Computed values

At the HSE06 hybrid DFT level, α-PbO2-type SnO₂ shows a theoretical energy band gap of 3.1 eV. In experiments on SnO2 (Pbcn), the band gap is 3.74 eV (film, optical transmission).
At the r2SCAN meta-GGA level, monoclinic Ca₂Fe₂Ge₂N (C2/m, no. 12) shows a bulk modulus K of 79 GPa.
At the r2SCAN meta-GGA level, tetragonal Y₄NS₃ (I4/mmm, no. 139) shows an E_f of -2.1 eV atom⁻¹.
According to r2SCAN meta-GGA, monoclinic Hf₄ON (P2₁/c, no. 14) has a degree of elongation of the equilibrium particle shape of 1.07, a Wulff shape flatness of 1.1, an area-averaged γ of the equilibrium crystal shape (ECS) of 2.019 J/m^2, a formation energy ΔE_f for a 5 nm crystallite of -1.370 eV atom⁻¹ and a Wulff crystal sphericity of 0.94.
At the r2SCAN meta-GGA level, the (101̄1) face of hexagonal HoPtIn (P6̄2m, no. 189) shows a γ_surf of 1.3 J/m^2.
At the r2SCAN+rVV10 level, a neutral missing Se atom in triclinic K₂SnSe₃ (P1̄, no. 2) shows a total magnetic moment change ΔM upon vacancy formation of 0.00 μB.
At the r2SCAN+rVV10 level, L12 Pt₃In shows an E_f of -0.4 eV atom⁻¹.
According to HSEsol, monoclinic Mg₂Ni₃O₈ (C2/m, no. 12) has a theoretical smallest valence-to-conduction band separation at the same k-point of 2.83 eV, a mass per unit volume of 4.83 g/cm^3 and a formation energy ΔE_cp relative to the most competing phases of 125 meV/atom.
According to r2SCAN meta-GGA, Ni2Be (I4/mmm) has a theoretical energy band gap of 0.0 eV.
According to r2SCAN+D4, CdI2-type ZrSe₂ has a modulus of rigidity (G) of 21 GPa and a Young's modulus E of 52 GPa.
At the r2SCAN meta-GGA level, monoclinic Au₂CdIn (Pm, no. 6) shows a bulk modulus K of 79 GPa.
At the r2SCAN meta-GGA level, the (110) surface of CsGaS3 (P21/c) shows an ionisation energy of 4.7 eV.
At the r2SCAN meta-GGA level, triclinic VTe₇S₈O₃₂ (P1, no. 1) shows a mass per unit volume of 3.99 g/cm^3, a formation energy ΔE_cp relative to the most competing phases of 116 meV/atom and a cohesive energy E_c of 3.95 eV atom⁻¹.
According to r2SCAN+rVV10, orthorhombic RbYCdS₃ (Cmcm, no. 63) has a STH level depth of 1.24 eV and a hole self-trapping energy of 0.29 eV.
According to r2SCAN meta-GGA, monoclinic NaYMgWO₆ (Pc, no. 7) has a theoretical smallest valence-to-conduction band separation at the same k-point of 3.70 eV.
At the r2SCAN meta-GGA level, orthorhombic CaTi₂SnO₆ (Amm2, no. 38) shows a mass per unit volume of 4.54 g/cm^3, a formation energy ΔE_cp relative to the most competing phases of 37 meV/atom and a cohesive energy E_c of 6.13 eV atom⁻¹.
At the r2SCAN meta-GGA level, the (101̄4) face of calcite (CaCO₃) shows an ionisation energy of 6.2 eV.
According to the study of a defect (r2SCAN, along one configuration coordinate), Zn at the Ga position in orthorhombic RbGaO₂ (Pbca, no. 61) has a defect Huang-Rhys factor S of 11.4 and a room-temperature spectral width of the acceptor emission of 0.567 eV.
According to r2SCAN+rVV10, a neutral missing Cd atom in tetragonal Ag₂CdSnTe₄ (I4̄, no. 82) has a total magnetic moment change ΔM upon vacancy formation of 0.00 μB.
At the r2SCAN+rVV10 level, the (001) face of monoclinic Ag₂CdSiTeS₃ (Cm, no. 8) shows a γ_surf of 0.4 J/m^2.
At the r2SCAN meta-GGA level, tetragonal MnNi₄Zn₃ (I4/mmm, no. 139) shows a magnetization M of 0.6 μB per atom.
According to evGW0, Nowotny–Juza LiMgAs has a theoretical energy band gap of 2.6 eV.
At the r2SCAN meta-GGA level, a neutral Cu vacancy in Cu2MgIn2S5 (Cm) shows a total magnetic moment change ΔM upon vacancy formation of 0.04 μB.
According to HSE06 hybrid DFT, ZnGa3ON3 (P1) has an E_f of -0.8 eV atom⁻¹.